Computed values

L21 TiFe2Ga / r²SCAN (remark: doubtful) / volume: 13.2 Å³/atom [expt.: volume = 12.54 Å³/atom (diffraction)]
VFe4AlSi2 [R-3m], -2.25% biaxial strain in the (10-10) plane / r2SCAN+rVV10 / volume: 10.3 Å³/atom